Calculated properties

Bi15CuTi15MoO56 [C2] was studied in r2SCAN, where its net magnetic moment μ equals 0.00 Bohr magnetons per atom.

Within r2SCAN, the (201̄) surface plane of In₁₆PbSe₇S₁₆ [Cm, #8] (remark: may be polar) is found to have a specific surface energy of 0.35 J m-2.

Within r2SCAN, zirconium titanium germanide (Zr₃Ti₂Ge₃) [P6₃/mcm, #193] is found to have a cell volume per atom of 18.1 Å^3/atom.

The (001) surface of HgBeO2 [P21] (against: Si) was studied in band alignment (HSE06, as a correction to r2SCAN+rVV10), where its CBO with respect to Si (HSE06) equals -0.85 eV, its hole barrier height from Si (HSE06) equals 2.13 eV and its lower of the electron and hole barrier heights from silicon calculated with HSE06 equals -0.85 eV.

rutile GeO2 [P42/mnm] was studied in G0W0@r2SCAN (with r2SCAN's spin-orbit coupling added), where its calculated min. direct gap (G0W0, incl. SOC) equals 4.49 eV and its calculated direct QP gap minus fundamental QP gap (G_0W_0, SOC included) equals 0.00 eV.

Interstitial H in MgZn3Te4 [P-43m] was studied in r2SCAN+rVV10, against HSE06's band edges, where its depth of the donor charge transition level from the CBM equals 1.30 eV, its acceptor transition level relative to the valence band maximum equals 1.08 eV, its depth of the deepest CTL from the closest band edge equals 1.08 eV and its H⁺ interstitial formation energy at the valence band edge equals 1.05 eV.

tantalum gold carbide (Ta₄Au₂C₃) [P3̄m1, #164] was studied in r2SCAN, where its cell volume per atom equals 13.5 Å^3/atom.

Within HSE06, Ni11Fe2O14 [P-1] is found to have an E_form of -1.51 eV per atom.

Within r2SCAN+U, Ta₇Fe₈CuLa₈Ca₈O₄₈ [P1, #1] is found to have a volumetric mass density of 6.64 g/cc and an energy relative to competing phases of 33 meV/atom.

AlBPN [R3m, #160] was studied in r2SCAN+rVV10, where its shear elastic modulus equals 128 GPa and its Young modulus equals 310 GPa.

Within PBEsol, magnesium technetium germanide (Mg₂Tc₃Ge) [P6₃/mmc, #194] is found to have a calculated bandgap of 0.00 eV.

Within r2SCAN+rVV10, the (110) surface of LiGaS2 [I-42d] is found to have an E_vac − E_VBM of 6.56 eV.

ordered Sn₀.₅Si₀.₅O₂ [I4₁/amd, #141] was studied in r2SCAN, where its energy of the next band above the CBM at the same k-point, relative to the CBM equals 2.05 eV, its minimum splitting between the top two valence bands near the VBM equals 0.26 eV, its smallest principal effective mass of holes equals 1.87 m_e, its hole effective mass in the heaviest direction equals 5.90 m_e, its absolute VBM offset between spin channels equals 0.00 eV and its VB1–VB2 splitting at the VBM equals 0.34 eV.

Within RPA, on RPBE's structures, the (001) surface plane of bismuth copper sulfide (BiCuS) [P1, #1] (sites: 1) (remark: relaxed again to a volume 10% larger than its try's) is found to have a hydrogen adsorption energy in the random phase approximation of 0.35 eV, a chlorine adsorption energy in the random phase approximation of -0.40 eV and a RPA adsorption energy difference ΔE_H* − ΔE_Cl* of 0.76 eV.

Within r2SCAN, Pd₃AsP₃Se₂ [Pbcn, #60] is found to have a volumetric mass density of 6.32 g/cc, an energy relative to competing phases of 84 meV/atom, a cohesive energy (E_coh) of 3.73 eV per atom and a DOS at the Fermi level of 0.28 per eV per atom.

Within r2SCAN+rVV10, SiBCP [Pmn2₁, #31] is found to have a calculated smallest direct band-gap energy E_g,dir of 0.85 eV.

Within HSE06, Cu₂ZnSnS₄ (CZTS) [I4̄2m, #121] is found to have a cell volume per atom of 20.2 Å^3/atom. As measured, Cu2ZnSnS4 (I-4) has a volume of 20.02 Å³/atom (293 K, diffraction).

A Ge(As) center in AlTlAs₂S₅ [P1, #1] was studied in derived from HSE06, and from the study of a defect (r2SCAN, against HSE06's band edges), where its energy separation between the dopant's acceptor level and the closer band edge equals 1.19 eV.

calcium yttrium platinum telluride (CaY₈PtTe₈) [R3̄, #148] was studied in HSE06, where its calculated bandgap equals 0.00 eV.

Within r2SCAN, nickel titanium oxide (Ni₇Ti₉O₂₄) [R3, #146] is found to have an E_form of -2.54 eV per atom.

Within RPBE, the (001) surface plane of uranium hafnium carbide (U₃Hf₅C₈) [C2/m, #12] is found to have a RPBE molecular adsorption energy of N₂ of -0.08 eV.

The (310) surface plane of CaCs₄H₄S [I4/m, #87] was studied in r2SCAN+rVV10, where its E_vac − E_VBM equals 2.95 eV.

The (202̄1) surface plane of platinum boride (Pt₃B) [P6₃22, #182] was studied in RPBE, where its specific surface energy equals 1.25 J m-2.

Within HSE06, AgGePH₃Br₃ [R3m, #160] is found to have a net magnetic moment μ of 0.00 Bohr magnetons per atom.